Sc₃AlN₄ (I4/mmm); PET-MAD-S 1.6 (machine-learned potential); stiffness matrix element C44 185.4 GPa; Poisson's ratio from the Hill-averaged bulk and shear moduli 0.181; polycrystalline longitudinal sound velocity 10.13 km/s; transverse acoustic velocity v_T in polycrystalline form 6.318 km/s; Debye temperature Θ_D from the average sound velocity 942.8 K
SnSi6C7 (R3m), +3% uniaxial strain along [1-100]; PBE+D3; computed E_gap 0.67 eV
La₄Se₃S (Pm-3m); WC (remark: doubtful); mean density of states in a window of roughly ±0.2 eV centred on E_F 0.633 states/eV per atom
monoclinic strontium zinc tungstate, +1.5% (001) biaxial strain, out-of-plane dimension fixed; GGA-PBE; elastic strain energy 4.644 meV per atom; half-trace of the in-plane stress tensor (compression negative) 3.901 GPa
MgGd₂Ge₂ (P4/mbm), +0.5% (100) biaxial strain; GGA-PBEsol; volume 22.4 A^3/atom; vs experiment: unstrained MgGd2Ge2 (P4/mbm): volume = 22.77 Å³/atom (diffraction)
Fe₃Co₂Pt (Cmmm); revPBE; net magnetization 2.05 Bohr magnetons per atom
CaPbTi₂O₆ (P4mm), ε_[110] = -1.2%, uniaxial; GGA-PBEsol; volume 12.1 A^3/atom
CdHgS₂ (R3m); MACE-MPA-0 (machine-learned potential); volume 26.7 A^3/atom
zinc-blende FeN (F-43m), +1% biaxial strain in the (001) plane; DFT-LDA; computed E_gap 0.00 eV
SnZnO₂ (P4mm); SevenNet-l3i5+D3(BJ) (machine-learned potential); formation enthalpy -1.17 eV per atom
Fe5Co4Pd (P4/mmm), +0.5% biaxial strain in the (001) plane; GGA-PBEsol; out-of-plane strain normal to (001) -0.644 %
AlInGa2P3As (Ima2); PET-OMat-S (machine-learned potential); volume 22.9 A^3/atom